Compound & Space group & System & Functional & Remark & Result & experiment \\
\hline
hexagonal UK$_2$F$_6$ & P$\bar{6}$2m, #189 & - & DFT (r2SCAN) & - & shear modulus (Hill average) 23.69 GPa; Young's modulus (Hill average) 61.78 GPa; elastic constant C11 79.35 GPa; elastic constant C12 39.03 GPa; elastic constant C13 25.95 GPa; elastic constant C33 139.0 GPa & - \\
Ni$_{3}$CoSn$_{3}$ & Cm & - & MACE-MPA-0 (machine-learned potential) & - & shear modulus (Hill average) 31.83 GPa; Young's modulus (Hill average) 86.86 GPa; Poisson's ratio (Hill average) 0.364; longitudinal speed of sound in a polycrystal 4.191 km/s; transverse speed of sound in a polycrystal 1.936 km/s; elastic Debye temperature 255.0 K & - \\
MgMn$_{5}$Se$_{6}$ & P-62m & - & PET-OMat-S (machine-learned potential) & - & shear modulus (Hill average) 13.54 GPa; Young's modulus (Hill average) 37.32 GPa; elastic constant C11 70.98 GPa; elastic constant C12 57.72 GPa; elastic constant C13 31.80 GPa; elastic constant C33 78.45 GPa & - \\
WCuAl & Imma & - & EAM (force field) & - & shear modulus (Hill average) 59.32 GPa; Young's modulus (Hill average) 159.5 GPa; Poisson's ratio (Hill average) 0.345; longitudinal speed of sound in a polycrystal 4.906 km/s; transverse speed of sound in a polycrystal 2.389 km/s; elastic Debye temperature 326.9 K & - \\
Pb$_{2}$SnCdTe$_{4}$ & R3m & ordering with R3m symmetry, 30% of pairs unlike & PET-OMAD-S (machine-learned potential) & - & shear modulus (Hill average) 16.75 GPa; Young's modulus (Hill average) 44.44 GPa; highest zone-centre vibration of the computed cell 129.5 cm⁻¹; energy relative to the R-3m order -0.407 meV/atom; Poisson's ratio (Hill average) 0.326; longitudinal speed of sound in a polycrystal 2.901 km/s & - \\
Lu$_{2}$GeTe & I-42d & - & PET-OMat-S (machine-learned potential) & - & shear modulus (Hill average) 3.40 GPa; Young's modulus (Hill average) 9.91 GPa; elastic constant C11 39.16 GPa; elastic constant C12 37.45 GPa; elastic constant C13 35.64 GPa; elastic constant C33 47.89 GPa & - \\
MoAu7 & P-6m2 & - & EAM (force field) & - & shear modulus (Hill average) 28.39 GPa; Young's modulus (Hill average) 80.41 GPa; elastic constant C11 204.7 GPa; elastic constant C12 149.6 GPa; elastic constant C13 125.7 GPa; elastic constant C33 226.8 GPa & - \\
AlB$_{2}$P$_{2}$Sb & P3m1 & - & PET-OMAD-S (machine-learned potential) & - & shear modulus (Hill average) 61.45 GPa; Young's modulus (Hill average) 154.3 GPa; elastic constant C11 184.2 GPa; elastic constant C12 61.74 GPa; elastic constant C13 55.72 GPa; elastic constant C33 235.5 GPa & - \\
VS$_{2}$H & R3m & in the NbS$_{2}$H lattice & r2SCAN+D3(BJ) & - & shear modulus (Hill average) 23.43 GPa; Young's modulus (Hill average) 54.54 GPa; elastic constant C11 125.6 GPa; elastic constant C12 48.18 GPa; elastic constant C13 -2.21 GPa & - \\
FeAl$_{2}$B$_{2}$ & P4/mbm & - & SevenNet-0 (machine-learned potential) & - & shear modulus (Hill average) 78.17 GPa; Young's modulus (Hill average) 202.8 GPa; elastic constant C11 304.2 GPa; elastic constant C12 149.0 GPa; elastic constant C13 79.42 GPa; elastic constant C33 284.6 GPa & - \\
Rb2CdPb & Cmcm & on the lattice of Cs2CdPb & PET-MAD-S 1.6 (machine-learned potential) & - & shear modulus (Hill average) 3.47 GPa; Young's modulus (Hill average) 8.97 GPa; Poisson's ratio (Hill average) 0.291; longitudinal speed of sound in a polycrystal 1.686 km/s; transverse speed of sound in a polycrystal 0.915 km/s; elastic Debye temperature 83.02 K & - \\
SrTiF$_{6}$ & R-3m & in the SrCrF$_{6}$ lattice & DFT (PBEsol) & - & shear modulus (Hill average) 24.45 GPa; Young's modulus (Hill average) 66.33 GPa; elastic constant C11 104.3 GPa; elastic constant C12 70.19 GPa; elastic constant C13 45.53 GPa & - \\
BaMg$_{2}$Au$_{3}$ & P4/mmm & - & DFT (PBEsol) & - & shear modulus (Hill average) 27.71 GPa; Young's modulus (Hill average) 72.96 GPa; elastic constant C11 78.83 GPa; elastic constant C12 49.56 GPa; elastic constant C13 56.19 GPa; elastic constant C33 140.3 GPa & - \\
ordered Sn$_{0.25}$Ge$_{0.75}$Te & Pmmm & - & PET-OMAD-S (machine-learned potential) & - & shear modulus (Hill average) 28.33 GPa; Young's modulus (Hill average) 70.87 GPa; Poisson's ratio (Hill average) 0.251; longitudinal speed of sound in a polycrystal 3.612 km/s; transverse speed of sound in a polycrystal 2.083 km/s; elastic Debye temperature 229.7 K & Sn0.25Ge0.75Te (alloy, R3m): longitudinal speed of sound = 3 km/s (resonant ultrasound spectroscopy), transverse speed of sound = 1.6 km/s (resonant ultrasound spectroscopy); Sn0.25Ge0.75Te (alloy, R3m): shear modulus = 16.5 GPa (resonant ultrasound spectroscopy at room temperature), Young's modulus = 42.9 GPa (resonant ultrasound spectroscopy at room temperature), Poisson's ratio = 0.29 (resonant ultrasound spectroscopy at room temperature) \\
HfReSe$_{3}$Te & P3m1 & - & r2SCAN+rVV10 & doubtful & shear modulus (Hill average) 23.37 GPa; Young's modulus (Hill average) 55.06 GPa; elastic constant C11 96.31 GPa; elastic constant C12 11.15 GPa; elastic constant C13 8.19 GPa; elastic constant C33 35.99 GPa & - \\
Ir$_{2}$Ga$_{5}$ & C2/c & - & PET-OMat-S (machine-learned potential) & - & shear modulus (Hill average) 44.71 GPa; Young's modulus (Hill average) 117.1 GPa; Poisson's ratio (Hill average) 0.310; longitudinal speed of sound in a polycrystal 3.955 km/s; transverse speed of sound in a polycrystal 2.075 km/s; elastic Debye temperature 270.1 K & - \\
LiClF$_{6}$ & R-3 & - & PET-MAD-S 1.6+D3(BJ) (machine-learned potential) & - & shear modulus (Hill average) 8.61 GPa; Young's modulus (Hill average) 22.13 GPa; elastic constant C11 21.25 GPa; elastic constant C12 8.23 GPa; elastic constant C13 11.32 GPa; elastic constant C33 73.62 GPa & - \\
MoPd$_{3}$Te$_{2}$Se$_{6}$ & P1 & - & PET-OMAD-S (machine-learned potential) & - & shear modulus (Hill average) 24.24 GPa; Young's modulus (Hill average) 64.05 GPa; Poisson's ratio (Hill average) 0.321; longitudinal speed of sound in a polycrystal 3.469 km/s; transverse speed of sound in a polycrystal 1.780 km/s; elastic Debye temperature 216.2 K & - \\
PuZn$_{2}$ & Fd-3m & - & PET-OMat-S (machine-learned potential) & - & shear modulus (Hill average) 26.76 GPa; Young's modulus (Hill average) 69.38 GPa; elastic constant C11 108.6 GPa; elastic constant C12 30.78 GPa; elastic constant C44 20.75 GPa; Poisson's ratio (Hill average) 0.296 & - \\
Sr$_{2}$MgSO$_{6}$ & Fm-3m & - & DFT (PBEsol) & - & shear modulus (Hill average) 103.0 GPa; Young's modulus (Hill average) 251.8 GPa; elastic constant C11 254.2 GPa; elastic constant C12 99.05 GPa; elastic constant C44 124.7 GPa & - \\
NaAuTe & P6$_{3}$/mmc & - & DFT (r2SCAN) & - & shear modulus (Hill average) 12.76 GPa; Young's modulus (Hill average) 34.21 GPa; elastic constant C11 103.8 GPa; elastic constant C12 66.77 GPa; elastic constant C13 11.24 GPa; elastic constant C33 28.55 GPa & - \\
Mo6AlSi & P4/mmm & on the lattice of Fe6AlSi & PET-OMat-S (machine-learned potential) & - & shear modulus (Hill average) 61.23 GPa; Young's modulus (Hill average) 177.4 GPa; elastic constant C11 594.0 GPa; elastic constant C12 570.1 GPa; elastic constant C13 567.4 GPa; elastic constant C33 589.1 GPa & - \\
Ru$_{7}$RhNi$_{2}$ & P3m1 & - & PET-OMat-S (machine-learned potential) & - & shear modulus (Hill average) 134.6 GPa; Young's modulus (Hill average) 345.6 GPa; elastic constant C11 464.4 GPa; elastic constant C12 171.1 GPa; elastic constant C13 157.9 GPa; elastic constant C33 493.0 GPa & - \\
Co$_{4}$Pd$_{3}$Pt$_{2}$ & C2/m & - & PET-OMat-S (machine-learned potential) & - & shear modulus (Hill average) 68.61 GPa; Young's modulus (Hill average) 179.1 GPa; Poisson's ratio (Hill average) 0.305; longitudinal speed of sound in a polycrystal 4.373 km/s; transverse speed of sound in a polycrystal 2.315 km/s; elastic Debye temperature 322.6 K & - \\
ZnFe2O4 & Imma & - & DFT (r2SCAN) & - & shear modulus (Hill average) 69.61 GPa; Young's modulus (Hill average) 186.3 GPa; largest spin moment on one atom 3.936 μB; Poisson's ratio (Hill average) 0.338; longitudinal speed of sound in a polycrystal 7.231 km/s & ZnFe2O4 (Fd-3m): shear modulus = 62.5 GPa (single crystal, Hill average of ultrasonic elastic constants of Watanabe et al.), ordered moment = 3 μB (single crystal, for Fe, 6 K, single-crystal neutron diffraction), longitudinal speed of sound = 7.276 km/s (Hill average of ultrasonic elastic constants of Li et al.) \\
VNi$_{3}$Se$_{4}$ & Ima2 & - & PET-OMat-S (machine-learned potential) & - & shear modulus (Hill average) 16.14 GPa; Young's modulus (Hill average) 42.54 GPa; highest zone-centre vibration of the computed cell 329.4 cm⁻¹; energy relative to the P-43m order 126.4 meV/atom; Poisson's ratio (Hill average) 0.318; longitudinal speed of sound in a polycrystal 3.213 km/s & - \\
Co$_{3}$GeTe$_{4}$ & I-42m & - & PET-OMat-S (machine-learned potential) & - & shear modulus (Hill average) 13.17 GPa; Young's modulus (Hill average) 34.81 GPa; elastic constant C11 42.80 GPa; elastic constant C12 26.16 GPa; elastic constant C13 26.51 GPa; elastic constant C33 48.89 GPa & - \\
NaHS & P2$_{1}$/m & - & DFT (PBEsol) & - & shear modulus (Hill average) 8.61 GPa; Young's modulus (Hill average) 22.92 GPa; Poisson's ratio (Hill average) 0.331; longitudinal speed of sound in a polycrystal 4.269 km/s; transverse speed of sound in a polycrystal 2.145 km/s & - \\
La2AsSe & C2/c & - & PET-OMat-S (machine-learned potential) & - & shear modulus (Hill average) 34.69 GPa; Young's modulus (Hill average) 88.54 GPa; highest zone-centre vibration of the computed cell 170.5 cm⁻¹; energy relative to the Pmmn order -3.338 meV/atom; Poisson's ratio (Hill average) 0.276; longitudinal speed of sound in a polycrystal 4.267 km/s & - \\
GdMgAsO & P4/nmm & - & MACE-MPA-0 (machine-learned potential) & - & shear modulus (Hill average) 28.31 GPa; Young's modulus (Hill average) 75.14 GPa; elastic constant C11 135.0 GPa; elastic constant C12 53.49 GPa; elastic constant C13 41.73 GPa; elastic constant C33 112.7 GPa & - \\
EuPtAl2 & R3m & - & MACE-MPA-0 (machine-learned potential) & - & shear modulus (Hill average) 35.51 GPa; Young's modulus (Hill average) 90.76 GPa; energy relative to the Cmcm structure 95.67 meV/atom; Poisson's ratio (Hill average) 0.278; longitudinal speed of sound in a polycrystal 3.921 km/s; transverse speed of sound in a polycrystal 2.175 km/s & - \\
MoCu$_{2}$Al & P4/mmm & - & PET-OMat-S (machine-learned potential) & - & shear modulus (Hill average) 73.05 GPa; Young's modulus (Hill average) 190.8 GPa; elastic constant C11 240.5 GPa; elastic constant C12 121.6 GPa; elastic constant C13 144.1 GPa; elastic constant C33 183.8 GPa & - \\